Simulation summary

PBE run on HfCo6Ge6 in P6/mmm, +2% uniaxial strain along [11-20], other dimensions held finished: density of states within about 0.4 eV of the Fermi energy = 0.701 states/eV per atom
PBE0@PBE run on hafnium orthosilicate in No. 69 finished: calculated band gap Eg = 6.65 eV [measured: HfSiO4 (amorphous): band gap 6.0 eV]
PBEsol+D3(BJ) run on Al2SeS in No. 8 finished: E_f = -0.79 eV per atom
SevenNet-l3i5 (machine-learned potential) run on InAl2As3 in P3m1 finished: volume per atom = 25.6 Å³/atom
PBE+D3(BJ) run on MoW3S7Se in No. 156, (0001) biaxial strain, ε = +1% finished: volume per atom = 18.0 Å³/atom
PBE run on LaSc4Al2N7 in I4mm finished: density ρ = 4.655 g cm⁻³, mean nearest-neighbor separation = 2.084 Å, a = 3.199 Å, lattice constant c = 32.82 Å, mean La-site bond distance (CN = 6) = 2.490 Å
PBE0 run on Li6PBi in No. 187, (0001) biaxial strain, ε = +0.75% finished: calculated minimum vertical band gap = 2.279 eV
HSE03 run on MnSb2F12, ultrathin sheet finished: magnetic moment per atom = 0.33 μB/atom
revPBE run on CuAl2 in No. 123 finished: volume per atom = 16.8 Å³/atom [measured: CuAl2 (I4/mcm): volume 14.96 Å³/atom (diffraction)]
rev-vdW-DF2 run on InBN2 in No. 12 finished: mean In-site bond distance (CN = 3) = 2.110 Å
PBE+D3(BJ) run on Mo2SeTe3 in No. 156, (0001) biaxial strain, ε = +0.75% finished: volume per atom = 23.2 Å³/atom
r2SCAN+D3(BJ) run on Al3ScO6 in No. 148 (remark: doubtful) finished: hole effective mass (harmonic mean over directions) = 1.363 m₀
PBE run on GaS, sheet, +1% uniaxial strain in its plane, at right angles to a shortest lattice vector finished: energy difference ΔE with respect to the unstrained lattice = 0.604 meV atom⁻¹, uniaxial membrane stress (negative in compression) = 0.772 N/m
LDA run on Al3In3P2Sb4 in No. 156 (remark: doubtful: it includes the strain energy of another functional's geometry) finished: E_f = -0.19 eV per atom
PW91 run on Ga2Te2ClI, ultrathin sheet, both in-plane lattice constants changed by +3% finished: hole effective mass (harmonic mean over directions) = 0.436 m₀
PBE run on BiHF2 in No. 123 finished: volume per atom = 22.4 Å³/atom
LAK run on cadmium antimonide in No. 61, (001) biaxial strain, ε = +1.5% finished: volume per atom = 32.6 Å³/atom [measured: unstrained CdSb (Pbca): volume 28.46 Å³/atom (diffraction)]
MACE-MPA-0 (machine-learned potential) run on Nb2WVO8 in C2/m (remark: not the ground state; doubtful: it relaxed to a cell whose proportions differ from the given one's by over 8%) finished: Voigt–Reuss–Hill shear modulus = 61.04 GPa, Young's modulus (Voigt–Reuss–Hill average) = 161.4 GPa, isotropic Poisson ratio (VRH) = 0.322, longitudinal acoustic velocity (polycrystalline average) = 6.093 km/s, transverse sound velocity vt of the polycrystalline aggregate = 3.121 km/s, θD^el = 453.2 K
r²SCAN run on V4Sr5LiO15 in No. 166 finished: magnetic moment per atom = 0.04 μB/atom
PBEsol run on magnesium tin nitride in No. 187 finished: E_f = -0.30 eV per atom
MACE-MPA-0 (machine-learned potential) run on Sn3Hf2O10 in No. 65 finished: volume per atom = 12.6 Å³/atom
r2SCAN+rVV10 run on MoTaS4 in No. 164 (remark: doubtful: it includes the strain energy of another functional's geometry) finished: E_f = -1.13 eV per atom
GFN1-xTB (tight binding) run on Si3Ge2C3 in No. 35, (001) biaxial strain, ε = -1.5% finished: energy difference ΔE with respect to the unstrained lattice = 4.518 meV atom⁻¹, average in-plane stress (tensile positive) = -3.403 GPa
PBE run on cubic niobium mononitride finished: stiffness matrix element C44 = 83.37 GPa, isotropic Poisson ratio (VRH) = 0.310, longitudinal acoustic velocity (polycrystalline average) = 7.700 km/s, transverse sound velocity vt of the polycrystalline aggregate = 4.040 km/s, θD^el = 608.4 K [measured: C44 117 GPa (295 K, neutron scattering), Poisson's ratio 0.26 (sound velocity), Debye temperature 363 K (calorimetric, heat capacity); NbN (hexagonal epsilon-NbN, P63/mmc): longitudinal speed of sound 8.77 km/s (ceramic, 300 K, ultrasonic interferometry), transverse speed of sound 4.91 km/s (ceramic, 300 K, ultrasonic interferometry)]
PBEsol run on BaCaZr2O6 in Amm2 finished: density ρ = 5.286 g cm⁻³, mean nearest-neighbor separation = 2.145 Å, a = 8.257 Å, lattice constant b = 5.833 Å, lattice constant c = 5.947 Å, mean Zr-site bond distance (CN = 6) = 2.084 Å
PBEsol run on W3VS4Se4 in P-6m2 finished: density of states within about 0.4 eV of the Fermi energy = 0.227 states/eV per atom, spin polarisation in the vicinity of the Fermi level = -17.51 %, largest on-site spin moment = 0.475 Bohr magnetons
PBEsol run on TaSi3C2Ge2 in No. 35 (remark: doubtful: it includes the strain energy of another functional's geometry) finished: E_f = 0.31 eV per atom
PBE run on zhangpeishanite (BaFCl), 1.5 GPa finished: effective mass of electrons = 0.57 m₀
AM05 run on Y2ScInN4 in I-4m2 finished: hole effective mass (harmonic mean over directions) = 0.404 m₀
PBE run on ZnCdSeS in No. 25, (001) biaxial strain, ε = -3% (remark: doubtful) finished: total (electronic + ionic) dielectric constant = 10.7
LDA run on SnVTi2Se8 in No. 164, (0001)-plane biaxial strain: -3.6%, cell clamped out of plane finished: magnetic moment per atom = 0.05 μB/atom
PBEsol run on tin monoselenide, ultrathin sheet, fixed GeSe cell finished: valence band maximum below the vacuum level = 4.12 eV